| Formula | Symmetry | Case | Functional | Remark | Result | measured |
|---|---|---|---|---|---|---|
| AlYO3 | P3m1 | - | PBEsol | - | mean electron mass 0.39 electron masses | - |
| ordered ZnS0.875Se0.125 | Pm | - | PET-MAD-S 1.6+D3(BJ) (machine-learned potential) | - | volume 20 Å³ per atom | - |
| Mg2ZnO3 | C2/m | -2% biaxial strain in the (010) plane | HSE06@PBE | - | theoretical band gap 4.8 eV | - |
| ordered Sn0.125Ge0.875 | Pmm2 | - | r²SCAN | without LO-TO splitting | top optical phonon 284 cm⁻¹ | Sn0.125Ge0.875 (alloy, diamond cubic, biaxially strained, Fd-3m): highest zone-centre phonon 291.1 cm⁻¹ (film, 300 K, Raman spectroscopy) |
| SrZn2Sb2 | P-3m1 | +1.5% uniaxial strain along [11-20] | r²SCAN | - | volume 27 Å³ per atom | unstrained SrZn2Sb2 (P-3m1): volume 27.06 Å³/atom (diffraction) |
| rock-salt GeSe | Fm-3m | at 4.5 GPa | PBEsol | - | lattice constant a 5.448 Å; density 6.227 g/cm³; mean distance to the nearest neighbour 2.724 Å; shortest distance from Se to its first shell of neighbours 2.724 Å; longest distance from Se to its first shell of neighbours 2.724 Å; change in volume -5.623 % | GeSe (high-temperature cubic B1, Fm-3m) at ambient pressure: a = 5.73 Å; GeSe (orthorhombic, Pnma) at ambient pressure: density 5.56 g/cm³ |
| tetragonal HfO2 | - | -1% biaxial strain in the (001) plane | PBE | - | mean electron mass 0.91 electron masses | - |
| PbO | - | 2D slab | PBEsol | - | mean electron mass 0.31 electron masses | - |